Calculated properties

Compound & Space group & measured & Functional & Result \\
\hline
Th$_3$Ge$_2$Se$_2$ & Fdd2 & - & r2SCAN+rVV10 & volume 25.3 Å³/atom \\
LuPS & P2$_1$/m & - & DFT-r2SCAN & net moment 0.00 μB/atom \\
W$_3$CP & Cmcm & - & DFT-r2SCAN & volume 12.8 Å³/atom \\
ScNiGa5 & P4/mmm & - & DFT-r2SCAN & energy of formation -0.47 eV/atom \\
Co$_5$Y$_2$B$_4$ & Fmmm & - & DFT-r2SCAN & net moment 0.04 μB/atom \\
Li2GeTeO6 & R3 & band gap = 4.65 eV (powder, diffuse reflectance) & DFT-HSE06 & calculated least direct gap 5.50 eV \\
SnCdMg & F$\bar{4}$3m & - & r2SCANh & net moment 0.00 μB/atom \\
NiNaF$_4$ & Immm & - & r2SCAN+U & largest atomic moment 0.88 μB; magnetisation 0.00 T; lead of parallel spins over the best other order -87 meV per magnetic atom \\